Simulation summary

crystal  space group  system  experiment  theory  remark  volume [Å³ per atom]
MgY2ScN  P4/mmm  -  -  r2SCAN+D3(BJ)-ATM  -  21.4
Ru₄CuAl₅  No. 187  -  -  HSE06  -  13.7
Ni₂ZnGe  No. 123  -  -  N12  -  11.8
HfNb2Ti3N6  P312  -  -  PBEsol  -  10.4
In₃AlAs₄  No. 160  +2.4% [112̄0] uniaxial strain  -  PET-OMat-S+D3(BJ) (machine-learned potential)  -  27.3
ScCo3B  Pm-3m  -  -  HISS  doubtful  12.6
MoPt2-type VPt₂  -  -1% (001) biaxial strain  unstrained VPt2 (Immm): volume 14.39 Å³/atom (diffraction)  PBEsol  -  14.0
WNiCu2  P4mm  -  -  HISS  -  12.4